DFT results

1. CsCl-type ScRu, +2% (111) biaxial strain: GGA-PBEsol a 3.191 Å, density ρ 7.474 g/cm^3, nearest-neighbor distance averaged over all atoms 2.689 Å, d<sub>min</sub>(Sc–first shell) 2.689 Å, maximum first-shell bond length around scandium 2.787 Å, strain perpendicular to the (111) plane -2.018 % [lab value: unstrained ScRu (B2, Pm-3m): density = 7.4 g/cm³; unstrained ScRu (Pm-3m): a = 3.203 Å (diffraction)]
2. VFeCoGe in F-43m, uniaxial strain ε = -2.25% along [111]: GGA-PBE a 5.743 Å, density ρ 8.362 g/cm^3, nearest-neighbor distance averaged over all atoms 2.427 Å, d<sub>min</sub>(Ge–first shell) 2.435 Å, maximum first-shell bond length around germanium 2.504 Å, average transverse strain 0.648 %
3. ZrTi<sub>2</sub>Nb<sub>2</sub>N<sub>5</sub> in R3m, uniaxial strain ε = -3.6% along [0001]: r²SCAN a 3.129 Å, c-axis length 36.84 Å, density ρ 7.063 g/cm^3, nearest-neighbor distance averaged over all atoms 2.174 Å, d<sub>min</sub>(Zr–first shell) 2.242 Å, maximum first-shell bond length around zirconium 2.243 Å
4. WMoSSe3 in P3m1, -0.75% biaxial strain in the (0001) plane: PBE+D3(BJ) a 3.221 Å, c-axis length 12.64 Å, density ρ 8.025 g/cm^3, nearest-neighbor distance averaged over all atoms 2.485 Å, d<sub>min</sub>(W–first shell) 2.414 Å, maximum first-shell bond length around tungsten 2.533 Å
5. ordered CdS<sub>0.5</sub>Se<sub>0.5</sub> in I2<sub>1</sub>2<sub>1</sub>2<sub>1</sub>: r²SCAN a 6.011 Å, lattice constant b 6.012 Å, c-axis length 24.02 Å, density ρ 5.141 g/cm^3, nearest-neighbor distance averaged over all atoms 2.576 Å
6. W4SSe6Te in Cm, -2.25% biaxial strain in the (100) plane: r2SCAN+D3(BJ) a 27.21 Å, lattice constant b 3.237 Å, c-axis length 5.601 Å, density ρ 9.416 g/cm^3, nearest-neighbor distance averaged over all atoms 2.502 Å, d<sub>min</sub>(W–first shell) 2.393 Å
7. GaAl7N8 in P3m1: GGA-PBE a 3.139 Å, c-axis length 20.19 Å, density ρ 3.571 g/cm^3, nearest-neighbor distance averaged over all atoms 1.909 Å, d<sub>min</sub>(Al–first shell) 1.904 Å, maximum first-shell bond length around aluminum 1.913 Å
8. Ga3AlAs4 in R3m: GGA-PBEsol a 4.005 Å, c-axis length 39.23 Å, density ρ 4.898 g/cm^3, nearest-neighbor distance averaged over all atoms 2.451 Å, d<sub>min</sub>(Ga–first shell) 2.449 Å, maximum first-shell bond length around gallium 2.455 Å
9. Sn3GeSi2N8 in Pm, -2.25% biaxial strain in the (001) plane: GGA-PBE a 8.146 Å, lattice constant b 3.135 Å, c-axis length 8.422 Å, density ρ 5.201 g/cm^3, nearest-neighbor distance averaged over all atoms 1.845 Å, d<sub>min</sub>(Sn–first shell) 1.978 Å
10. CaMg<sub>2</sub>Bi<sub>2</sub> in P-3m1: GGA-PBEsol a 4.734 Å, c-axis length 7.588 Å, density ρ 5.713 g/cm^3, nearest-neighbor distance averaged over all atoms 2.987 Å [lab value: a = 4.73, c = 7.68 Å (Al2CaSi2 type, X-ray diffraction), density = 5.8 g/cm³ (Al2CaSi2 type, direct density measurement)]
11. ordered BaZr<sub>0.5</sub>Ti<sub>0.5</sub>O<sub>3</sub> in Pmm2, under 3 GPa pressure: GGA-PBE a 4.113 Å, lattice constant b 8.129 Å, c-axis length 4.175 Å, density ρ 6.064 g/cm^3, nearest-neighbor distance averaged over all atoms 2.142 Å, d<sub>min</sub>(O–first shell) 1.820 Å
12. LiHfZr<sub>2</sub> in Pmm2, uniaxial strain ε = -1.5% along [001]: GGA-PBEsol a 3.036 Å, lattice constant b 5.064 Å, c-axis length 5.417 Å, density ρ 7.336 g/cm^3, nearest-neighbor distance averaged over all atoms 3.035 Å, d<sub>min</sub>(Li–first shell) 3.034 Å